First-principles data

[LDA] GeFe2O4 [Fd-3m]: atomic volume = 10.2 A^3/atom [experimental value: volume 10.63 Å³/atom (diffraction)]
[PBEsol] ilmenite NaBiO3: atomic volume = 14.5 A^3/atom [experimental value: volume 14.31 Å³/atom (diffraction)]
[r2SCAN+rVV10] SnGeO4 [Cmmm]: atomic volume = 10.7 A^3/atom
[PBEsol] Ga5SbP6 [P1]: atomic volume = 20.9 A^3/atom
[MACE-MPA-0+D3(BJ) (machine-learned potential)] CdIn2SeS3 [P1]: atomic volume = 26.3 A^3/atom
[MACE-MPA-0 (machine-learned potential)] K2Li8TaNbO10 [P1]: atomic volume = 11.5 A^3/atom
[SevenNet-l3i5 (machine-learned potential)] rock-salt BaO [Fm-3m]: atomic volume = 22.1 A^3/atom
[PET-OMat-S (machine-learned potential)] Hf3CrN4 [P4/mmm]: atomic volume = 11.1 A^3/atom
[SevenNet-l3i5 (machine-learned potential)] Ba2Sr3CdO6 [Pmm2]: atomic volume = 18.4 A^3/atom
[PET-OMat-S (machine-learned potential)] BaPbSn2S4 [C2/m]: atomic volume = 28.1 A^3/atom
[PBEsol] InAl4GaAs6 [P3m1] (remark: doubtful): atomic volume = 23.7 A^3/atom
[PBEsol] ZrPtSi [F-43m]: atomic volume = 18.6 A^3/atom [experimental value: ZrPtSi (Pnma): volume 16.17 Å³/atom (295 K, diffraction)]
[SevenNet-l3i5 (machine-learned potential)] TiNbN2 [P3m1]: atomic volume = 12.9 A^3/atom
[PET-OMat-S (machine-learned potential)] MoB4 [Immm]: atomic volume = 8.6 A^3/atom
[PET-OMat-S (machine-learned potential)] LaB6 [Pm-3m]: atomic volume = 10.2 A^3/atom [experimental value: volume 10.26 Å³/atom (diffraction)]
[r2SCAN+rVV10] TiCrTa2O8 [Imm2]: atomic volume = 11.0 A^3/atom
[PBEsol] SnGe2Si5 [Amm2]: atomic volume = 22.3 A^3/atom
[PBE] Mo3Ru [Fm-3m]: atomic volume = 15.4 A^3/atom
[PBE] HfTiO4 [P-42_1m]: atomic volume = 11.7 A^3/atom
[PBE+D3(BJ)] MoSSe [Imm2]: atomic volume = 18.5 A^3/atom
[MACE-MPA-0 (machine-learned potential)] SrTiO3 [R3m]: atomic volume = 12.4 A^3/atom [experimental value: SrTiO3 (Pm-3m): volume 11.91 Å³/atom (diffraction)]
[MACE-MPA-0 (machine-learned potential)] NaLaTi2O6 [Cmmm]: atomic volume = 11.9 A^3/atom
[PBE] SrCa2F6 [C2/m]: atomic volume = 14.9 A^3/atom
[SevenNet-0 (machine-learned potential)] Co2AsSb [Cm]: atomic volume = 15.5 A^3/atom
[PBE] Zn2ScGa3O8 [R-3m]: atomic volume = 11.1 A^3/atom
[PBE] MgCd3Se2S2 [Pm]: atomic volume = 27.4 A^3/atom
[PBE+D4] rhombohedral Sb2Se3 [R-3m]: atomic volume = 26.2 A^3/atom [experimental value: Sb2Se3 (Pnma): volume 27.09 Å³/atom (diffraction)]
[PBE] 3C-SiC [F-43m]: atomic volume = 10.5 A^3/atom [experimental value: volume 10.35 Å³/atom (diffraction)]
[PBE] VNbO4 [Cmmm]: atomic volume = 11.1 A^3/atom
[PBE+D3] Ge2SnSiO8 [Pmmm]: atomic volume = 10.1 A^3/atom
[SevenNet-l3i5 (machine-learned potential)] VTaO4 [I-4m2]: atomic volume = 12.8 A^3/atom
[optB88-vdW] Ti3W2Si3 [P6_3/mcm]: atomic volume = 15.3 A^3/atom